DFT results

Crystal, Symmetry, Case, Theory, Remark, Result, measured
ordered In0.2Ga0.2Al0.6P, Cm, "neutral indium interstitial, supercell of 30 atoms", HSE06, -, computed width of the largest electronic gap close to EF 0.451 eV; computed energy gap between occupied and unoccupied states 0.000 eV, -
strontium germanide Sr5Ge3, I4/mcm, "strontium-site lanthanum (4-fold site), doped with 5% lanthanum", AM05, "doubtful: the average over energy may be far from the value at the Fermi level itself, and can even change the other way", density of states within about 0.4 eV of the Fermi energy 0.415 states/eV per atom, -
manganese diboride, C2/m, -, r2SCAN, -, cell parameter a 5.075 Å; lattice constant b 2.930 Å; unit-cell edge length c 6.293 Å; ρ 5.643 g/cm3; ⟨dNN⟩ 1.854 Å; average distance between Mn and its 10 nearest neighbours 2.146 Å, MnB2 (P6/mmm): density 5.37 g/cm³ (X-ray density)
cesium carbide CsC, P31m, "neutral vacant cesium site (site 1 of 2), supercell of 36 atoms", HSE06, -, computed width of the largest electronic gap close to EF 3.760 eV; net spin magnetic moment per cell 1 Bohr magnetons; maximum local spin moment 0.049 Bohr magnetons, -
barium indate, C2/m, -, SCAN+rVV10, -, computed bandgap energy 2.2 eV, "Ba2In2O5 (Ima2): optical gap 2.94 eV (at an unstated temperature, by diffuse reflectance spectroscopy, on a polycrystal)"
Sc3NiAl3Si2, -, "(10-10) film, about 11 Å thick (on the ordered crystal's own axes), with Ti for the outermost Sc", WC, -, work function Φ 3.7 eV, -
RuNiCu2Al4, Amm2, "Cd substituting for Al (site 1 of 2), 1 in 16", r2SCAN, -, cell parameter a 3.036 Å; lattice constant b 5.776 Å; unit-cell edge length c 11.75 Å; average of the 14 shortest interatomic distances from the doping site 2.784 Å; atomic volume change ΔΩ/Ω0 1.577 %, -
Ga6Te2Se3S, Cm, "sheet, N = 2 layers", PBEsol+D3(BJ), -, electron effective mass m* 0.25 m_0, -
Nb5W2 intermetallic, I4/mmm, "neutral vacant niobium site (site 2 of 3), W-rich case, periodic cell with 35 atoms", HSE06, doubtful: it includes the strain energy of another functional's geometry, defect formation energy 4.3 eV, -
Mo3ReS4Se4, P3m1, "I substituting for Se (site 3 of 4), 1 in 12", LDA, -, density of states within about 0.4 eV of the Fermi energy 0.449 states/eV per atom, -
PdAl3 intermetallic, Pnma, "(100) slab, film 10.1 angstroms in thickness", r2SCAN, "doubtful: the cells may differ in a second way, such as a distortion that only some of them made, so their differences needn't come from the stated change", density of states within about 0.2 eV of the Fermi energy 0.316 states/eV per atom, -
BaAgBi intermetallic, P-6m2, -, optPBE-vdW, -, density of states within about 0.4 eV of the Fermi energy 0.215 states/eV per atom, -